First-principles data

r2SCAN gives Li2BeSiTe4 in I-4 a me* of 0.66 mₑ.
r2SCAN+rVV10 predicts that demicheleite-(Cl) (bismuth sulfochloride) has a me* of 0.67 mₑ.
HSE06 with spin-orbit coupling where it matters gives zincite (zinc oxide) a me* of 0.26 mₑ. Experiment gives it an electron mass of 0.3 m_e.
r2SCAN gives Ca2MnAs2 in Cmc21 a me* of 0.57 mₑ.
r2SCAN predicts that Zn5Te4I2 in P-4m2 has a me* of 0.17 mₑ.
r2SCAN gives K2Al2Sb2O7 in P-3m1 a me* of 0.72 mₑ.
r2SCAN predicts that LaAgTiO4 in P4/nmm has a me* of 0.81 mₑ.
r2SCAN+rVV10 predicts that KGeAs in P63mc has a me* of 0.12 mₑ.
r2SCAN predicts that SbBO4 in I-4 has a me* of 0.63 mₑ.
r2SCAN+rVV10 gives In2SiS4 in I222 a me* of 0.74 mₑ.
r2SCAN predicts that CdI2 in P42/nmc has a me* of 0.28 mₑ.
r2SCAN+D4 gives BiCl3 (bismuth chloride) in R-3c a me* of 0.57 mₑ.